Task: estimate the r2SCAN meta-GGA result for YMg₂CuAu₄ (space group R-3m).
Answer: Fermi-level DOS including spin-orbit effects 0.36 per eV per atom

Q: What does r2SCAN+rVV10 give for trimagnesium diantimonide (Mg₃Sb₂) (space group P-3m1)?
A: The electron effective mass is 0.26 m_0.

Q: What does r2SCAN meta-GGA give for Ba₄Ag₃Au (space group Pmm2)?
A: The E_form is -0.4 eV per atom.

Q: What does r2SCAN meta-GGA give for NaAlSe2 (space group I4/mcm)?
A: The shear modulus is 12.0 GPa, the Young's modulus is 31.9 GPa, the Poisson ratio (ν) is 0.33, the D_calc is 3.73 g/cm3, the bulk modulus is 30.5 GPa and the A^U is 14.

Q: What does r2SCAN shifted to the HSE06 gap give for MgPdF4 (space group Cmmm)?
A: The photon energy hν at the 1 per micron onset of direct absorption is 4.18 eV, the calculated absorption threshold measured from the band-gap energy is 0.22 eV, the photon energy hν at the 10 per micron onset of direct absorption is 4.35 eV, the direct contribution to the absorption coefficient at 589 nm is 0.00 per μm and the ideal solar cell efficiency for a 0.5 μm thick absorber with direct absorption only is 0.0 %.

Q: What does r2SCAN+U+rVV10 give for TlVBr₄ (space group C2/m)?
A: The electron effective mass is 2.40 m_0.

Q: What does r2SCAN+rVV10 give for LaY4Te5 (space group Immm)?
A: The shear modulus is 26.0 GPa, the Young's modulus is 69.0 GPa, the Poisson ratio (ν) is 0.33, the D_calc is 6.29 g/cm3, the bulk modulus is 66.8 GPa and the A^U is 6.9.

When Tl2Mn2O7 (Fd-3m) is measured, the optical gap is 1.6 eV (polycrystal, 295 K, interband onset of optical conductivity).
Task: estimate the HSE06 hybrid DFT result for pyrochlore Tl₂Mn₂O₇.
Answer: calculated bandgap 1.2 eV